DFT results

## cubic Fe13Co3 [No. 221]
r²SCAN results
density ρ: 8.18 g cm⁻³
energy above the convex hull of competing phases: 10 meV per atom
E_coh per atom: 4.76 eV per atom
density of states at the Fermi energy: 0.43 per eV per atom

## tetragonal Zr2Rh [No. 139], (001) surface plane, slab: large
r²SCAN results
hydrogen adsorption energy calculated with the r²SCAN functional: -1.292 eV

## monoclinic CrP2O7 [No. 4]
r2SCAN+U+rVV10 results
V/N: 12.1 Å3/atom

## tetragonal SrO2 [No. 139]
HSEsol results
V/N: 13.4 Å3/atom
measured: volume = 13.76 Å³/atom (diffraction)

## Ti2Si3 [Immm]
r²SCAN results
V/N: 14.7 Å3/atom

## hexagonal K3ScSi2O7 [No. 194]
HSE06 results
calculated bandgap: 5.27 eV

## triclinic Pb15AuTe24 [No. 1]
r2SCAN+rVV10 results
calculated bandgap: 0.00 eV

## tetragonal K2ZnGeSe4 [No. 121]
r²SCAN results
calculated bandgap: 2.03 eV

## β-NaFeO2-type MgSiN2
r2SCAN+rVV10 results
density ρ: 3.16 g cm⁻³
energy above the convex hull of competing phases: -215 meV per atom
E_coh per atom: 5.48 eV per atom
measured: density = 3140 kg/m³ (ceramic, 300 K)

## ZnGa [Cmcm], interstitial Ar
r²SCAN results
remark: for that concentration alone, with the framework broken
Ar binding energy (one added atom): -2.31 eV

## rhombohedral Cu2CdSn3S8 [No. 166]
r2SCAN+rVV10 results
density ρ: 4.72 g cm⁻³
energy above the convex hull of competing phases: -9 meV per atom
E_coh per atom: 3.70 eV per atom

## trigonal Ga2Sb2Te5 [No. 164]
LDA results
V/N: 27.6 Å3/atom